DFT results

HSE06 hybrid DFT gives Cl3Lu [P-31m] a calculated Eg of 6.54 eV.
HSE06 hybrid DFT gives S2Tm [P2_1/c] (remark: 4f levels left out) a calculated Eg of 1.03 eV.
r2SCAN+rVV10 gives HfNTe [P4/nmm] a calculated Eg of 0.00 eV.
Measurements on In2S4Zn (hexagonal, P63mc) find a band gap of 2.4 eV (powder, UV-vis diffuse reflectance). r2SCAN+rVV10 gives hexagonal In2S4Zn [P-3m1] a calculated Eg of 0.50 eV.
HSE06 hybrid DFT predicts that BaCaSi2N4 [P21] has a calculated Eg of 4.14 eV.
r2SCAN+rVV10 predicts that Ba2HSb [P4/nmm] has a calculated Eg of 0.94 eV.
HSE06 hybrid DFT predicts that BiLaO2Te [Pnma] has a calculated Eg of 1.79 eV.
HSEsol gives BaPb2F6 [P31c] a calculated Eg of 5.73 eV.
In the lab, Ag2ZnSiS4 (Pc) shows an optical gap of 3.28 eV. HSEsol gives Ag2ZnSiS4 [Pc] a calculated Eg of 2.91 eV.
GGA-PBE predicts that GdMnSi [P4/nmm] has a calculated Eg of 0.00 eV.
GGA-PBE predicts that F6LiRb2Y [Fm-3m] has a calculated Eg of 6.95 eV.
r2SCAN meta-GGA gives C4K2N4Ni2Pb [I4/mmm] a calculated Eg of 0.00 eV.